Computed values

Cs2CuNbSe4 (space group Fddd) was studied in MS2, where its unit cell dimension a equals 5.738 Å, its lattice constant b equals 14.782 Å and its length of lattice vector c equals 25.799 Å. In experiments on it, a = 5.804, b = 14.486, c = 25.418 Å (293 K, X-ray diffraction, on the paper's own axes).
Within BEEF-vdW, L12 TmIn3 is found to have a unit cell dimension a of 4.650 Å. Experimentally, it has a = 4.455 Å (diffraction).
magnesite (magnesium carbonate) was studied in PBE0, where its unit cell dimension a equals 4.633 Å and its length of lattice vector c equals 15.055 Å. In experiments on it, a = 4.633, c = 15.016 Å (magnesite, synthetic).
Within revPBE, CsCl-type LuPd is found to have a unit cell dimension a of 3.473 Å. Experiment gives LuPd (Pm-3m) a = 3.415 Å (diffraction).
Within optB86b-vdW, ZrGeTe4 (space group Cmc21) is found to have a unit cell dimension a of 3.995 Å, a lattice constant b of 16.048 Å and a length of lattice vector c of 11.045 Å. Measurements on it find a = 3.986, b = 15.95, c = 11.021 Å (orthorhombic layered, single crystal XRD, on the paper's own axes).
rutile TiO2 (space group P42/mnm) was studied in hybrid DFT (HSE06), where its unit cell dimension a equals 4.580 Å and its length of lattice vector c equals 2.943 Å. In experiments on TiO2 (P42/mnm), a = 4.594, c = 2.959 Å (rutile).
Within DFT (r2SCAN), BeBr2 (space group Ibam) is found to have a unit cell dimension a of 5.768 Å, a lattice constant b of 10.746 Å and a length of lattice vector c of 5.559 Å. Measurements on BeBr2 (Ibam) find a = 5.569, b = 10.405, c = 5.543 Å (diffraction, on the paper's own axes).
Cs2Hg3S4 (space group Ibam) was studied in DFT-PBE, where its unit cell dimension a equals 6.460 Å, its lattice constant b equals 11.947 Å and its length of lattice vector c equals 14.651 Å. Measurements on it find a = 6.278, b = 11.601, c = 14.431 Å (293 K, diffraction, on the paper's own axes).
Within OFR2, C54-titanium disilicide is found to have a unit cell dimension a of 4.766 Å, a lattice constant b of 8.206 Å and a length of lattice vector c of 8.524 Å. Experimentally, it has a = 4.8, b = 8.27, c = 8.55 Å (quoted from Rosenkranz and Frommeyer, on the paper's own axes).
Within optB88-vdW, cotunnite-type tin dichloride is found to have a unit cell dimension a of 7.773 Å, a lattice constant b of 4.401 Å and a length of lattice vector c of 9.255 Å. In the lab, SnCl2 (Pnma) shows a = 7.793, b = 4.43, c = 9.207 Å (diffraction, on the paper's own axes).
Within optB88-vdW, beta-NaFeO2-type lithium gallium disulfide is found to have a unit cell dimension a of 6.568 Å, a lattice constant b of 7.859 Å and a length of lattice vector c of 6.277 Å. In experiments on it, a = 6.519, b = 7.872, c = 6.238 Å (diffraction, on the paper's own axes).
Within vdW-DF3-opt2, orthorhombic sodium borofluoride is found to have a unit cell dimension a of 6.789 Å, a lattice constant b of 6.126 Å and a length of lattice vector c of 6.797 Å. Measurements on it find a = 6.842, b = 6.272, c = 6.795 Å (293 K, synchrotron powder XRD, on the paper's own axes).